Ca1 Cd1 Si1 (P4/nmm, #129) | PET-OMAD-S (machine-learned potential) | cell volume per atom: 22 Å³ per atom
Co1 Hf1 Ni1 Si3 (R3m, #160), biaxially strained by -0.5% in the (0001) plane | r2SCAN | cell volume per atom: 14 Å³ per atom
Al3 As7 Ga4 (R3m, #160) | PBEsol | cell volume per atom: 23 Å³ per atom
Sb1 Sr1 Zn1 (P63/mmc, #194) | PBEsol | cell volume per atom: 27 Å³ per atom
K2CdSnS4 (I-42m), +1% biaxial strain in the (110) plane | r2SCAN | cell volume per atom: 26 Å³ per atom
Hf1 Pt6 Sr3 Ti2 (Cmmm, #65) | PBEsol | cell volume per atom: 20 Å³ per atom
C1 Si6 Sn1 (Cm, #8) | PET-OMAD-S (machine-learned potential) | cell volume per atom: 19 Å³ per atom
CrVO4-type gallium phosphate | PET-MAD-S 1.6 (machine-learned potential) | cell volume per atom: 10 Å³ per atom [measured: GaPO4 (P3121): volume 12.74 Å³/atom (293 K, diffraction)]